DFT results

GaAlAsP (space group Pm), 1 + 1 superlattice by GFN1-xTB (tight binding) => atomic volume 22.2 Å^3/atom
MoWSe₂S₂ (space group P6̄m2), 2 + 2 superlattice by PBE0@PBE => calculated VBM–CBM gap 1.81 eV [observed: MoWSe2S2 (alloy, P63/mmc): optical gap 1.74 eV (nanostructure, UV-Vis absorbance)]
Sn₄TeSSe₂ (space group P4/mmm), 3 + 3 superlattice by DFT (PBE) (remark: doubtful: differences from other cells or methods may come from unequal k-meshes, smearings or other settings) => crystallographic density Dx 5.796 g/cm^3, mean nearest-neighbor separation 2.968 Å, length of lattice vector a 4.319 Å, average nearest-neighbor distance around S (CN = 6) 3.008 Å, average nearest-neighbor distance around Te (CN = 6) 3.094 Å
WSiGe (space group P4/mmm), 1 + 1 superlattice by DFT (PBEsol) => bulk modulus B0 217 GPa
GaAl₂P₂As (space group Imm2) by GW (G0W0@PBEsol) => calculated VBM–CBM gap 2.08 eV
ZrSeTe, sheet, two layers, turned 180°, Se over Se by DFT-LDA => DOS near EF (about ±0.2 eV) 0.273 states/eV per atom
CsLuS2 (space group R-3m) by SevenNet-l3i5 (machine-learned potential) => atomic volume 28.2 Å^3/atom
ZrTaMo (space group Cmmm), 1 + 1 superlattice by EAM (force field) => Voigt–Reuss–Hill shear modulus 65.70 GPa, Young's modulus (Voigt–Reuss–Hill average) 175.9 GPa, polycrystalline Poisson's ratio ν (Hill average) 0.339, longitudinal acoustic velocity (polycrystalline average) 4.921 km s⁻¹, vt (polycrystal) 2.431 km s⁻¹, Debye temperature derived from elastic moduli 308.2 K
V2CAs (space group P63/mmc) by PET-OMAD-S (machine-learned potential) => ΔEf -0.63 eV/atom
calcite-type cadmium(II) carbonate by DFT (PBE) => me* 0.59 m₀
NiCoMn (space group I4mm) by DFT (PBE) (remark: doubtful) => DOS near EF (about ±0.4 eV) 1.449 states/eV per atom
Y₄SbBi₃ (space group Pm3̄m) by PET-OMAD-S+D3(BJ) (machine-learned potential) => Voigt–Reuss–Hill shear modulus 35.78 GPa, Young's modulus (Voigt–Reuss–Hill average) 90.23 GPa, elastic modulus C11 169.2 GPa, elastic modulus C12 9.73 GPa, elastic modulus C44 19.50 GPa, highest Γ-point phonon frequency of the simulation cell 168.1 1/cm
GeSb2Se4, sheet, two layers, parallel, Se over Ge by rev-vdW-DF2 => length of lattice vector a 3.996 Å, mean nearest-neighbor separation 2.786 Å, vertical height h between the lowest and highest atoms 23.92 Å, spacing d between monolayer centers in the bilayer 13.44 Å
TiZrGe₂ (space group Pmma) by DFT (PBEsol) => length of lattice vector a 7.587 Å, b 3.820 Å, lattice parameter c 4.737 Å, crystallographic density Dx 6.879 g/cm^3, mean nearest-neighbor separation 2.694 Å, average nearest-neighbor distance around Zr (CN = 12) 2.924 Å
Li₂Rb₂SeS (space group Pmm2), 3 + 3 superlattice by DFT (PBEsol) => ΔEf -1.21 eV/atom
BiSbSe₃, sheet, two layers, parallel, Se over a deeper Se by DFT-LDA (remark: doubtful: it includes the strain energy of another functional's geometry) => bilayer binding energy 0.286 J m⁻²
PtNiCo₂Ge₂Si₂ (space group P4mm), 2 + 2 superlattice by DFT (PBEsol) => ΔEf -0.37 eV/atom
VSnS4 (space group P2/m) by PBE+D3(BJ) => atomic volume 19.5 Å^3/atom
Al₂GaInN₄ (space group Pm), 1 + 1 superlattice by DFT (PBEsol) => me* 0.21 m₀
SnSiC₂ (space group P6₃mc) by DFT (PBE) => me* 0.32 m₀
Al₂YLaO₆ (space group R3̄), 2 + 2 superlattice by PBE0@PBE => calculated VBM–CBM gap 7.56 eV
Pd₄LaSrGe₄ (space group Pmmn), 2 + 2 superlattice by r2SCAN meta-GGA => average nearest-neighbor distance around Sr (CN = 16) 3.371 Å
SbBiSeTe2, sheet, two layers, turned 180°, Te over Te by HSE06 hybrid DFT (remark: doubtful) => E_vac − E_CBM 4.25 eV
W₂Ta₂GeSi₇ (space group Imm2), 1 + 1 superlattice by DFT (PBE) (remark: doubtful: it includes the strain energy of another functional's geometry) => ΔEf -0.32 eV/atom
ferroelectric LiNbO3 (space group R3c) by PET-OMAD-S (machine-learned potential) => atomic volume 10.5 Å^3/atom [observed: volume 10.62 Å³/atom (293 K, diffraction)]
MoSe₂ (molybdenum(IV) selenide), sheet, two layers, turned 180°, Se over a hollow by PBE+D3(BJ) => bilayer binding energy 0.492 J m⁻²
LiBiO3 (space group R-3c) by DFT (PBE) => calculated VBM–CBM gap 0.56 eV [observed: LiBiO3 (Pccn): optical gap 1.8 eV (diffuse reflectance)]
Sb₂Se₂Te, sheet, two layers, turned 180°, Se over Se by r2SCAN+D3(BJ) => bilayer binding energy 0.184 J m⁻²
KAgTa2O6 (space group P4/mmm), 1 + 1 superlattice by MACE-MPA-0 (machine-learned potential) => ΔEf -2.48 eV/atom
BaSrZr2O6 (space group P4/mmm) by DFT (PBEsol) => crystallographic density Dx 5.815 g/cm^3, mean nearest-neighbor separation 2.243 Å, length of lattice vector a 4.158 Å, lattice parameter c 8.315 Å, average nearest-neighbor distance around Zr (CN = 6) 2.079 Å
Hf2Zr2NbVN6 (space group P3m1), 1 + 1 superlattice by r2SCAN+rVV10 (remark: not the ground state) => magnetic moment 0.00 Bohr magnetons per atom
orthorhombic palladium monogermanide by DFT (PBE) => DOS near EF (about ±0.4 eV) 0.295 states/eV per atom